DFT results

r²SCAN+U predicts that MgCo2O3 in I4/mmm has a density of 5.51 g/cm³ and an energy above competing phases of 1 meV/atom.

PBEsol+DMFT at 600 K with a fixed double counting gives HfMoFe4Ga2 in P4/mmm (double counting: fixed, bands: pbesol, kelvin: 600) a magnetic ions' share of the states at the poorer edge of the gap by DMFT, taken as 0 if there is no gap or a wide band sets it of 0.00 %.

r²SCAN gives YMnC in P4_2/nnm a bulk modulus of 106 GPa.

r²SCAN gives pyrochlore Gd2Ru2O7 (remark: the magnetic order is undecided) a largest atomic moment of 6.83 μB and a magnetisation of 0.00 T.

r²SCAN+rVV10 gives Li3AlH4 in P-3m1 (no spin) a volume of 9 Å³ per atom.

r²SCAN+U gives PrFeO3 in Pnma a volume of 12 Å³ per atom. In the lab, it shows a volume of 11.90 Å³/atom (diffraction).

r²SCAN predicts that Sc2Nb3Mn9Al in C2 has a magnetic moment of 0.0 μB per atom.

r²SCAN+rVV10 gives Al2Te2S in P4_1 a density of 3.84 g/cm³, an energy above competing phases of 17 meV/atom and a cohesive energy of 3.87 eV/atom.

r²SCAN+U predicts that ramsdellite MnO2 (001) has a surface energy of 0.9 J/m².

r²SCAN gives BaCrMoTe4 in P-1 a density of 6.22 g/cm³, a cohesive energy of 3.68 eV/atom and a states at Fermi level of 0.229 per eV per atom.

derived from AFQMC on cohesion (with the RPA's size correction) predicts that Ge2MoO7 in C2 has a correlation contribution to the cohesive energy of 2.60 eV per atom.

r²SCAN+rVV10 gives Au2MoO4(CO2) in P-1 a theoretical least direct gap of 0.75 eV.

r²SCAN+U predicts that Gd2Ni2O5 in P-1 has a magnetisation of 0.00 T and a lead of parallel spins over the best other order of -48 meV per magnetic atom.

r²SCAN predicts that NaBaTaVO6 in P4/nmm has a magnetic moment of 0.0 μB per atom.

r²SCAN+U gives CuMnO3 in Imm2 a density of 5.94 g/cm³.

GGA-PBEsol gives BaCoPd4 (11-21) in P-6m2 a surface energy of 1.3 J/m².